First-principles data

formula	space group	system	functional	remark	work function [eV]	measured
HfZrGe2	Pmc21	(110) surface, 9.4 Å film	TM	-	3.31	-
SrPdZnSn2	P4/nmm	(100) surface, 4.5 Å film	r2SCAN	-	3.90	-
Ta6CrRu(100) slab	I4/mmm	6.7 Å thick layer	PBEsol	-	4.67	-
CaZn2Al2	-	(100) film, about 8 Å thick	SOGGA	-	3.91	-
FeCo2Ni(110) slab	P4mm	7.0 Å thick layer	PBEsol	-	4.78	-
Ti3Sn	-	(110)-oriented film, ≈10 Å thick, Sn → Si substitution at the outermost Sn sites	PBEsol	-	4.52	-
ScZrSe	-	(101)-oriented film, about 10 Å thick, orientation given in the ordered crystal's axes, with germanium in place of the outermost scandium	PBEsol	-	4.50	-
Co(0001) slab	P6/mmm	11.2 Å thick layer	PBEsol	-	4.91	Co (hcp, P63/mmc): work function 5.1 eV ((0001) face, 300 K, photoemission)
WCo3	-	(100)-oriented film, t_film ≈ 8 Å, surface ∥ parent {0001}_hex, Ir replacing the outermost Co	HSE06	doubtful	5.27	-
AgSn4Sb5(001) slab	I4/mmm	15.0 Å thick layer	SOGGA	doubtful	4.27	-
AgIn	-	(100)-oriented film, about 13 Å thick, orientation given in the ordered crystal's axes, with aluminum in place of the outermost indium	PBEsol	-	4.37	-
Pt5Al(110) slab	C2/m	10.9 Å thick layer	HISS	-	5.19	-
LaScPt2Ge2(10-10) slab	P-3m1	3.8 Å thick layer	r2SCAN	-	4.51	-
Nb2Co2In	P4/mbm	(101) surface, 4.2 Å film	HISS	-	3.58	-
Pd8CuGe2(001) slab	Immm	17.2 Å thick layer	SOGGA	-	4.94	-
La2AsTe(110) slab	P4/mmm	6.3 Å thick layer	AM05	-	2.85	-
TaCo6Si6(10-11) slab	P6/mmm	3.6 Å thick layer	r2SCAN+rVV10	-	4.94	-
Pd3CuZn(001) slab	Cmcm	4.0 Å thick layer	PBEsol	-	5.14	-
PtPdTe4	-	(110)-oriented film, about 12 Å thick, orientation given in the ordered crystal's axes, with selenium in place of the outermost tellurium	HSE06	-	4.95	-
Ta2S3	-	(110)-oriented film, ≈11 Å thick, Ta → Nb substitution at the outermost Ta sites	PBEsol	-	3.37	-
TiPt3Si6(11-20) slab	P3m1	5.7 Å thick layer	PBEsol	-	4.64	-
Pd2In(110) slab	C2/m	14.7 Å thick layer	BLYP	-	3.92	-
Nb3Cr(110) slab	Fm-3m	6.7 Å thick layer	r2SCAN+SOC	-	4.61	-
NbCr(110) slab	Pm-3m	10.8 Å thick layer	r2SCAN	-	4.57	-